DFT results

We ran DFT-r2SCAN on Hg8Au (R-3m) and found that its theoretical density is 13.23 g/cm3, its energy of cohesion is 0.77 eV per atom and its total density of states (TDOS) at EF is 0.275 per eV per atom.

We ran DFT-r2SCAN on Pt2Si (I4/mmm) and found that its heat of formation is -0.77 eV per atom. As measured, it has a formation enthalpy of -190 kJ/mol (298.15 K, calorimetry).

When Fe2BiAcO6 (R3) is calculated with r2SCAN+rVV10, at 0 K, by one route, the spontaneous polarization is 60.3 μC cm⁻².

We ran DFT-r2SCAN on NpCl4 (I41/amd) and found that its calculated Eg (direct) is 1.13 eV.

We ran DFT-r2SCAN on HgSrSiTe4 (C2) and found that its theoretical density is 5.66 g/cm3, its ΔE vs. competing phases is 24 meV atom⁻¹ and its energy of cohesion is 2.95 eV per atom.

We ran DFT-PBE on BaWSiN4 (I-4) and found that its heat of formation is -0.92 eV per atom.

We ran DFT-r2SCAN on CaPdGa (Pnma) and found that its magnetic moment per atom is 0.00 Bohr magnetons per atom.

When VRbCl6 (F-43m) is calculated with DFT-PBE, the heat of formation is -1.30 eV per atom.